Th2CoB10 (space group Pbam) by r2SCAN → magnetic moment per atom 0.00 μ_B/atom
BeLiNaF$_4$ (space group I-4) by r2SCAN → volume per atom 11.0 A^3/atom
BaSn2 (space group P-3m1) by HSEsol → ΔE$_f$ -0.68 eV per atom
Mg3CdZn4Si6As12S2 (space group P1) by r²SCANh, of the electrons alone, at long wavelengths → index of refraction 2.914, Δn 0.053
MgAlNOF6 (space group Ima2) by r²SCAN+rVV10 → volume per atom 12.3 A^3/atom
BeCuO$_2$ (space group P4$_2$/mmc), temperature: 300 by Boltzmann equation in the hybrid HSE06 (remark: without scattering by spins) → orientation-averaged phonon thermal conductivity at 300 K calculated with the HSE06 hybrid functional 70.9 W/m·K, κ$_L$ along the lowest-κ direction at 300 K (HSE06, BTE) 43.13 W/m·K, κ$_{ph}$ anisotropy ratio (max/min, 300 K, HSE06-BTE) 1.97
BiCd$_2$Sb (space group P2$_1$2$_1$2$_1$) by r²SCAN+rVV10 → magnetic moment per atom 0.00 μ_B/atom
InAl4Bi2Sb3 (space group R3m) by r²SCAN+rVV10 → ΔE$_f$ -0.12 eV per atom
niobium nitride (NbN) (space group R-3m) by PBEsol → B$_0$ 337 GPa [experiment: NbN (hexagonal epsilon-NbN, P63/mmc): bulk modulus 360 GPa (powder, synchrotron XRD in diamond-anvil cell)]
FeMn$_2$V (space group Fm-3m) by OFR2 → volume per atom 11.3 A^3/atom
Pd$_3$NiO$_8$ (space group P4$_3$32) by r2SCAN → modulus of rigidity (G) 53 GPa, modulus of elasticity in tension 134 GPa
Ba$_2$Si$_3$O$_{12}$Te$_2$ (110) surface (space group P2$_1$3) by r2SCAN → surface energy 0.75 J m⁻²